{"compound": "NiRhAs", "space_group": "P4/nmm", "observed": "volume = 12.93 Å³/atom (diffraction)", "method": "r2SCAN", "mean atomic volume [Å³ per atom]": 13.1}
{"compound": "Hg3Nb2O2F8", "space_group": "P1", "method": "r2SCAN+rVV10", "mean atomic volume [Å³ per atom]": 16.3}
{"compound": "SrAlSiH", "space_group": "P3m1", "method": "r2SCAN+rVV10", "mean atomic volume [Å³ per atom]": 18.9}
{"compound": "ZnAl3", "space_group": "Pm-3m", "method": "r2SCAN", "mean atomic volume [Å³ per atom]": 15.7}
{"compound": "LiSrSb", "space_group": "P-62m", "observed": "LiSrSb (Pnma): volume = 27.29 Å³/atom (diffraction)", "method": "LDA", "mean atomic volume [Å³ per atom]": 26.3}
{"compound": "Ni3CdTlS2", "space_group": "R-3m", "method": "PBEsol", "mean atomic volume [Å³ per atom]": 16.1}
{"compound": "Ho9Ti6TaO28", "space_group": "P1", "method": "r2SCAN", "mean atomic volume [Å³ per atom]": 12.0}
{"compound": "Rb2AgAs", "space_group": "Cmcm", "method": "r2SCAN+rVV10", "mean atomic volume [Å³ per atom]": 32.1}
{"compound": "RbIn(OH)4", "space_group": "C2", "method": "PBEsol", "mean atomic volume [Å³ per atom]": 11.1}
{"compound": "CaGa2As2O7", "space_group": "R32", "method": "HSE06", "mean atomic volume [Å³ per atom]": 15.4}
{"compound": "HfH (hafnium monohydride)", "space_group": "P4/nmm", "method": "r2SCAN", "mean atomic volume [Å³ per atom]": 12.5}
{"compound": "Sc7P3", "space_group": "P6_3mc", "method": "PBEsol", "mean atomic volume [Å³ per atom]": 19.0}
{"compound": "L10 FeNi", "observed": "volume = 11.49 Å³/atom (diffraction)", "method": "r2SCAN", "mean atomic volume [Å³ per atom]": 11.2}
{"compound": "δ-Pd2Al3", "method": "rev-vdW-DF2", "mean atomic volume [Å³ per atom]": 16.0}
{"compound": "Cu2GeTe3 (copper germanium telluride)", "space_group": "Imm2", "method": "r2SCAN+D4", "mean atomic volume [Å³ per atom]": 26.4}
{"compound": "YOs2SiC", "space_group": "Cmcm", "method": "r2SCAN", "mean atomic volume [Å³ per atom]": 15.2}
{"compound": "K2SbO(PO4)", "space_group": "P4/nmm", "method": "r2SCAN", "mean atomic volume [Å³ per atom]": 16.9}
{"compound": "TiVSnC", "space_group": "P-3m1", "method": "r2SCAN+rVV10", "mean atomic volume [Å³ per atom]": 14.0}
{"compound": "LaCu", "space_group": "Cmcm", "method": "r2SCAN", "mean atomic volume [Å³ per atom]": 24.8}
{"compound": "(ClO2)PF6", "space_group": "Cmm2", "method": "r2SCAN+rVV10", "mean atomic volume [Å³ per atom]": 12.7}
{"compound": "Li4FeSb2", "space_group": "Pma2", "method": "r2SCAN", "mean atomic volume [Å³ per atom]": 19.0}
{"compound": "NaAlBr4 (sodium tetrabromoaluminate)", "space_group": "P2_12_12_1", "method": "r2SCAN+rVV10", "mean atomic volume [Å³ per atom]": 29.9}
{"compound": "KTiO(BO3)", "space_group": "P3c1", "method": "r2SCAN", "mean atomic volume [Å³ per atom]": 13.1}
{"compound": "Hf3TaC4", "space_group": "R-3m", "method": "r2SCAN", "mean atomic volume [Å³ per atom]": 12.1}